According to PBE+D3(BJ), ordered Hf₀.₇₅Ti₀.₂₅S₂ (P2/m, #10) (remark: doubtful) has a conduction-band effective mass of 0.59 mₑ. At the PBEsol0 level, MgLiHBr₂ (P2/m, #10) shows a theoretical bandgap energy of 5.42 eV. According to r2SCAN+rVV10, Ge₂SbSe₂I₃ (Cmcm, #63) has a theoretical bandgap energy of 0.73 eV. According to rVV10, HfSiC₂ (P6₃mc, #186) (remark: doubtful: it includes the strain energy of another functional's geometry) has a formation energy per atom of -0.08 eV/atom. At the DFT-PBE level, a 2D slab of WSSe shows a conduction-band effective mass of 0.37 mₑ. At the PET-OMat-S (machine-learned potential) level, ordered Ga₀.₅In₀.₅As₀.₅Sb₀.₅ (Pmm2, #25) (+2% uniaxial strain along [010], other dimensions held) shows a total energy per atom referenced to zero strain of 3.147 meV/atom and a uniaxial tensile stress (negative in compression) of 1.661 GPa. According to DFT-PBEsol, bcc elemental iron (Im3̄m, #229) has a V/N of 10.9 Å³/atom. Measurements on it find a volume of 11.78 Å³/atom (298 K, diffraction). According to DFT-PBE, rhombohedral GST-124 has a formation energy per atom of 0.01 eV/atom. In experiments on GeSb2Te4 (R-3m), the formation enthalpy is -79.14 kJ/mol (layered tetradymite-like, 298 K, silver-saturated, extrapolated from 455-505 K, EMF of galvanic cells). According to DFT-PBEsol, SrHfSb2Te2 (P4mm) (-2.25% biaxial strain in the (100) plane, other dimensions held) (remark: without LO-TO splitting) has a highest phonon wavenumber at q = 0 (without LO–TO splitting) of 167 cm-1. According to SCAN, ZrAl₂BaO₆ (P4/mmm, #123) has a conduction-band effective mass of 0.67 mₑ. According to DFT (LDA), fluorite silicon(IV) oxide has an E − E(C2221) of 893.4 meV/atom. According to CHGNet 0.3.0 (machine-learned potential), wurtzite indium mononitride (P6₃mc, #186) has an arithmetic mean of the Voigt and Reuss shear moduli of 29.68 GPa, a Young's modulus E in the Hill approximation of 80.57 GPa, an elastic constant C11 of 142.8 GPa, an elastic constant C12 of 74.76 GPa, an elastic constant C13 of 66.97 GPa and an elastic constant C33 of 142.7 GPa. Experimentally, it has a C12 of 104 GPa (298 K). Experimentally, InN (P63mc) has a C11 of 225 GPa (film, grazing-incidence inelastic x-ray scattering), a C13 of 108 GPa (film, grazing-incidence inelastic x-ray scattering) and a C33 of 265 GPa (film, grazing-incidence inelastic x-ray scattering). At the GFN1-xTB (tight binding) level, gallium monophosphide (GaP) (P6̄m2, #187) shows an incompressibility of 74 GPa. In the lab, GaP (zincblende, F-43m) shows a bulk modulus of 88 GPa. At the r2SCAN+rVV10 level, half-Heusler YNiBi (F-43m) (+3% biaxial strain in the (001) plane, other dimensions held) shows a theoretical bandgap energy of 0.17 eV. At the DFT-PBE level, SnAl₂BaO₆ (R32, #155) shows an a-axis length of 5.411 Å, a c-axis length of 13.59 Å, a density of 5.871 g/cc, a mean nearest-neighbour distance of 2.015 Å, a shortest center-to-vertex distance in the Sn coordination polyhedron of 2.074 Å and a first-shell Sn bond distance (max.) of 2.074 Å. According to DFT (LDA), GeZr2SiO8 (I-4) (remark: doubtful: it includes the strain energy of another functional's geometry) has a formation energy per atom of -3.29 eV/atom.